{"formula": "α-PbO2-type GeO2", "sg": "Pbcn", "case": "+1.5% biaxial strain in the (001) plane", "xc": "r²SCAN", "lattice parameter a [Å]": 4.375, "lattice parameter b [Å]": 5.406, "lattice parameter c [Å]": 4.722, "mass density [g/cc]": 6.223, "⟨d_NN⟩ [Å]": 1.869, "shortest O–neighbor distance in the first coordination shell [Å]": 1.869, "experiment": "unstrained GeO2 (tetragonal, P42/mnm): density = 6.239 g/cm³ (298 K)"}
{"formula": "In4AlP5", "sg": "I-4m2", "xc": "revTPSS", "ΔH_f [eV per atom]": -0.23}
{"formula": "MnFe2ZnN", "sg": "P4/mmm", "xc": "rMS-RPBEl", "magnetic moment per atom [μB/atom]": 1.55}
{"formula": "Rh2CdZn3", "sg": "Cmmm", "xc": "LDA", "mean atomic volume [Å³/atom]": 13.9}
{"formula": "Cd4STe3", "sg": "C2/m", "xc": "r²SCAN", "Cd-site bond length averaged over the 6 nearest neighbours [Å]": 2.977}
{"formula": "Ta2MoN3", "sg": "P-62c", "xc": "r²SCAN", "remark": "without LO-TO splitting", "highest phonon wavenumber at q = 0 (without LO–TO splitting) [cm^-1]": 683}
{"formula": "KTaF6", "sg": "Fm-3m", "case": "with the lattice vectors of RbTaF6", "xc": "PBEsol+D3(BJ)-ATM", "remark": "without LO-TO splitting", "highest phonon wavenumber at q = 0 (without LO–TO splitting) [cm^-1]": 672}
{"formula": "cubic BAs", "sg": "F-43m", "case": "-0.8% uniaxial strain along [110]", "xc": "HSE", "mean atomic volume [Å³/atom]": 13.5, "experiment": "unstrained BAs (F-43m): volume = 13.63 Å³/atom (diffraction)"}
{"formula": "Y2PdSi", "sg": "Amm2", "xc": "HSE", "ΔH_f [eV per atom]": -0.99}
{"formula": "MgIn3", "sg": "Fmmm", "xc": "GGA-PBEsol", "DOS near E_F (about ±0.4 eV) [states/eV per atom]": 0.409, "max. Γ phonon freq. (computed cell) [cm^-1]": 170.7}
{"formula": "In4AlP4As", "sg": "Imm2", "xc": "PET-OMAD-S (machine-learned potential)", "bulk modulus B [GPa]": 64}
{"formula": "Hf3V3C5N", "sg": "P4/mmm", "xc": "optB88-vdW", "remark": "doubtful", "magnetic moment per atom [μB/atom]": 0.06}